Calculated properties

C6H12N3OP (R3m, No. 160), at a pressure of 2 GPa
functional: r2SCAN+D3(BJ)
mean atomic volume: 7.1 Å3/atom
measured: C6H12N3OP (R3m) at ambient pressure: volume 7.89 Å³/atom (diffraction)

Ga4NP2As (Cm, No. 8), +3% [001] uniaxial strain
functional: DFT (r2SCAN)
mean atomic volume: 18.6 Å3/atom

IrAgCu2Al4 (P3m1, No. 156), +1.6% [0001] uniaxial strain
functional: DFT (PBEsol)
mean atomic volume: 15.1 Å3/atom

MgPtNiIn (F-43m, No. 216)
functional: PET-OMAD-S (machine-learned potential)
mean atomic volume: 15.4 Å3/atom

tetragonal germania
functional: rigid-ion Morse (force field)
mean atomic volume: 9.4 Å3/atom
measured: volume 9.21 Å³/atom (diffraction)

C4H9NO4Se (Pc), at 3 GPa
functional: rVV10
mean atomic volume: 8.7 Å3/atom

PtCo3Al4 (P4/mmm, No. 123), -0.75% [110] uniaxial strain
functional: DFT (LDA)
mean atomic volume: 11.7 Å3/atom

Pd7Ag (Fm-3m)
functional: LDA+SOC
mean atomic volume: 14.4 Å3/atom